We ran r2SCAN meta-GGA on a hydrogen interstitial defect (H_i) in MoNb2Ge in P42/mmc and found that its net cell magnetic moment change ΔM for one added H atom is 0.00 Bohr magnetons.
When Zr3C2Sb2 in P-3m1 is calculated with r2SCAN meta-GGA, the magnetic moment per atom is 0.00 Bohr magnetons per atom.
We ran r2SCAN+rVV10 on HgBiO2Cl in P21/m and found that its density is 8.25 g/cc, its decomposition energy ΔEd (compound minus competing phases) is 34 meV/atom and its atomisation energy per atom is 3.11 eV per atom.
We ran HSE06 hybrid DFT on Al3CsSb2Te2 in P42/mmc and found that its calculated direct band gap is 1.74 eV and its calculated energy gap including spin-orbit interaction is 1.55 eV.
When the Sc3LaSe6 (10-1) surface in P21/m is calculated with r2SCAN meta-GGA, the surface energy is 0.60 J/m^2.
We ran RPBE on the BiCu2Ba7 (110) surface in Cmc21 (remark: relaxed again to a volume 10% larger than its try's) and found that its RPBE ΔE_ads(*H) is -0.50 eV, its ΔE_NH* (RPBE) is -0.67 eV and its ΔE(*H) − ΔE(*NH) (GGA-RPBE) is 0.17 eV.
When the (11-22) surface of LaSi2 in P6/mmm is calculated with r2SCAN+rVV10, the work function is 3.61 eV.
In experiments on InKSe2 (C2/c), the band gap is 2.71 eV (film, UV/visible spectroscopy). When InKSe2 in I4/mcm is calculated with r2SCAN meta-GGA, the calculated direct band gap is 2.29 eV and the calculated energy gap including spin-orbit interaction is 2.17 eV.
When Zr9C3As4N3 in R3m is calculated with r2SCAN meta-GGA, the calculated bandgap is 0.00 eV.
We ran DFT (PBEsol) on In2Ti7B12 in P-6m2 and found that its density is 5.45 g/cc, its decomposition energy ΔEd (compound minus competing phases) is 22 meV/atom and its density of states at the Fermi level is 0.28 per eV per atom.
When Pa2CaCO4 in R-3m is calculated with r2SCAN meta-GGA, the density is 8.32 g/cc, the decomposition energy ΔEd (compound minus competing phases) is 134 meV/atom and the atomisation energy per atom is 7.16 eV per atom.
We ran r2SCAN meta-GGA on Nd16O25 in R3 and found that its density is 6.46 g/cc and its decomposition energy ΔEd (compound minus competing phases) is 44 meV/atom.